Computed values

DFT-PBEsol gives cubic InP (space group F-43m) (remark: without LO-TO splitting) a top optical phonon of 296 cm⁻¹. Experiment gives InP (F-43m) a highest zone-centre phonon of 308.2 cm⁻¹ (zincblende, 4.2 K, quoted from earlier work).
DFT (LDA) predicts that CaMoO4 (space group I41/a) (on the lattice of SrMoO4) has a calculated smallest direct gap of 3.547 eV. In the lab, unstrained CaMoO4 (tetragonal scheelite, I41/a) shows a band gap of 4.5 eV (single crystal, optical absorption).
HSE06@PBE gives wurtzite AlN (space group P63mc) a calculated band gap of 5.5 eV. In experiments on it, the band gap is 6.2 eV (2H, direct).
DFT-PBE gives VN (space group P-62m) (on the lattice of TaN) (remark: doubtful) a density of states within about 0.2 eV of the Fermi level of 0.430 states/eV per atom.
TPSS gives PtS (space group P42/mmc) (at 7.5 GPa) a volume of 18 Å³ per atom. In the lab, PtS (P42/mmc) at ambient pressure shows a volume of 18.36 Å³/atom (diffraction).
DFT-PBE gives VTiSi4 (space group F222) a density of states within about 0.2 eV of the Fermi level of 0.338 states/eV per atom.
GW (G₀W₀@LDA) predicts that K2S (space group Fm-3m) (+3% uniaxial strain along [111]) has a calculated smallest direct gap of 4.235 eV.
PBEsol+SOC predicts that TaGa3 (space group I4/mmm) (+2.4% biaxial strain in the (001) plane, other dimensions held) has a density of states within about 0.2 eV of the Fermi level of 0.232 states/eV per atom.